DFT results

Crystal & Space group & Case & observed & Theory & Remark & Result \\
\hline
ilmenite-type NbLiO$_3$ & R-3 & neutral vacant niobium site ($\mathrm{Va_{Nb}}$), 40-atom cell, from the pure elements & - & MACE-MPA-0 (machine-learned potential) & - & ΔE$_f$ 13.15 eV \\
rocksalt HfN & Fm-3m & (001) slab, 9.1 Å film & - & DFT-LDA & doubtful: it includes the strain energy of another functional's geometry & surface energy σ 1.98 J/m² \\
BiSbSeTe2 & R3m & sheet, 1 layer & - & PBE+D3(BJ) & - & calculated VBM–CBM gap 0.84 eV \\
InGaSe2 & R3m & - & - & PET-MAD-S 1.6+D3(BJ) (machine-learned potential) & without LO-TO splitting & highest phonon wavenumber at q = 0 (without LO–TO splitting) 268 cm-1 \\
trigonal GaInSb$_2$ & P3m1 & (11-20) slab, 6.8 Å film & bulk Ga0.5In0.5Sb (alloy, F-43m): band gap 0.34 eV & r2SCAN+D4 & - & calculated VBM–CBM gap 0.74 eV \\
monoclinic MgSr$_2$B$_2$O$_6$ & C2/m & (100) slab, 12.0 Å film & - & DFT (PBEsol) & - & electron affinity 1.08 eV \\
tetragonal GeSiO$_4$ & P-42$_1$m & (001) slab, 11.2 Å film & - & CHGNet 0.3.0+D3(BJ) (machine-learned potential) & - & surface energy σ 2.14 J/m² \\
beta-quartz SiO$_2$ & - & - & volume 13.23 Å³/atom (diffraction) & DFT (PBEsol) & - & average volume per atom 13.8 Å³ per atom \\
hexagonal ReTiSi & P-62m & - & - & r2SCAN+D3(BJ)-ATM & - & density of electronic states g(E) within roughly 0.4 eV on either side of the Fermi level 0.241 states/eV per atom \\
trigonal HgPd$_2$Te$_3$ & P-3m1 & - & - & optB88-vdW & - & average volume per atom 25.5 Å³ per atom \\
WSiC2 & P63mc & - & - & DFT (PBE) & - & E$_{form}$ 0.30 eV per atom \\
orthorhombic Ta$_2$GeTe & Imm2 & - & - & DFT (PBE) & doubtful: it includes the strain energy of another functional's geometry & E$_{form}$ 0.03 eV per atom \\
Co3Sn2S2 & R-3m & Sb substituting for Sn (8-fold site), 25% Sb & - & WC & doubtful: the moment doesn't fit the electron count, so bands are partly filled on this k-mesh & calculated energy separation between the highest filled and lowest empty states 0.000 eV \\
rocksalt SnTe & Fm-3m & copper substituting for tin ($\mathrm{Cu_{Sn}}$), 1 in 16 & - & MACE-MPA-0 (machine-learned potential) & - & substitution energy E$_{sub}$ 0.75 eV \\
δ-Ni$_2$Al$_3$ & P-3m1 & (0001) slab, 14.6 Å film & - & DFT (PBEsol) & - & E$_{vac}$ − E$_F$ 4.35 eV \\
monoclinic Zn$_2$Hg$_2$Cd$_3$MgTe$_8$ & C2 & - & - & DFT (PBE) & - & average volume per atom 34.3 Å³ per atom \\